Calculated properties

crystal & space group & system & measured & theory & remark & result \\
\hline
monoclinic ZrO2 & P21/c & (001) surface, 5.3 Å film & ZrO2 (monoclinic, P21/c): mean surface energy = 2.9 J/m² (surface enthalpy, hydrated surface, averaged over facets, calorimetry on nanoparticles) & CHGNet 0.3.0 (machine-learned potential) & - & surface energy γ 0.8 J/m2 \\
RuIrW2O10 & Cm & - & - & DFT-PBE & - & density of states within about 0.4 eV of the Fermi energy 0.233 states/eV per atom \\
MgSiN2 & R3m & - & MgSiN2 (Pna21): density = 3140 kg/m³ (ceramic, 300 K) & DFT-PBEsol & - & cell parameter a 3.074 Å; c-axis lattice parameter 15.91 Å; calculated density 3.077 g/cm3; avg. NN distance r_NN 1.784 Å; minimum interatomic distance 1.641 Å \\
TiNbN2 & P-6m2 & - & - & rev-vdW-DF2 & doubtful: it includes the strain energy of another functional's geometry & enthalpy of formation -1.5 eV per atom \\
Cd2AsCl(11-20) surface & P3m1 & d_slab = 6.7 Å & - & DFT-HSE06 & - & E_vac − E_CBM 3.9 eV \\
GaNbO4(100) surface & C2/m & d_slab = 17.9 Å & - & DFT-PBEsol & - & ionization energy 7.7 eV \\
SnO2 & P63mc & freestanding sheet, layer count 3 & - & rev-vdW-DF2 & - & cleavage energy E_cl 0.3 J/m2 \\
hexagonal GeO2(0001) surface & - & d_slab = 9.6 Å & - & SevenNet-l3i5 (machine-learned potential) & - & surface energy γ 0.5 J/m2 \\
W2Cr5(110) surface & C2/m & d_slab = 8.0 Å & - & DFT-r2SCAN & doubtful & WF 4.5 eV \\
SnGe2N4 & P21/m & neutral Sn vacancy, 28-atom cell, from the pure elements & - & PBE+D3 & doubtful: it includes the strain energy of another functional's geometry & ΔE_f 6.6 eV \\
BiVC2 & P3m1 & freestanding sheet, 1L & - & vdW-DF-cx & doubtful: it includes the strain energy of another functional's geometry & enthalpy of formation 0.9 eV per atom \\
MgZn2Cd3O6 & C2 & - & - & revPBE+D3(BJ) & doubtful: it includes the strain energy of another functional's geometry & formation energy referenced to the C2 phases of MgZn5O6 and MgCd5O6 16.78 meV per atom \\
Sc2GaAlN4 & I-4 & Pb-on-Sc substitution (Pb(Sc)) (site 2 of 2), with 25% lead & - & DFT-PBEsol & - & cell parameter a 4.768 Å; c-axis lattice parameter 9.152 Å; average distance from the dopant site to its 4 nearest neighbors 2.298 Å; ΔV_atom/V_atom 3.923 % \\
Ir2PtNiSi4 & Pm & Au-on-Ir substitution (Au(Ir)) (next to 2 Ir, 2 Ni and 6 Si), substitution level 1/8 & - & DFT-PBEsol & - & cell parameter a 5.359 Å; lattice constant b 3.498 Å; c-axis lattice parameter 5.966 Å; average distance from the dopant site to its 10 nearest neighbors 2.630 Å; ΔV_atom/V_atom 0.600 % \\
Ge2BiSbS5 & Cm & - & - & PET-OMat-S (machine-learned potential) & - & maximum zone-centre vibrational frequency of the computational cell 280.5 cm⁻¹ \\
zinc-blende HgSe & F-43m & - & volume = 28.15 Å³/atom (diffraction) & revPBE+D3(BJ) & - & volume 29 Å³/atom \\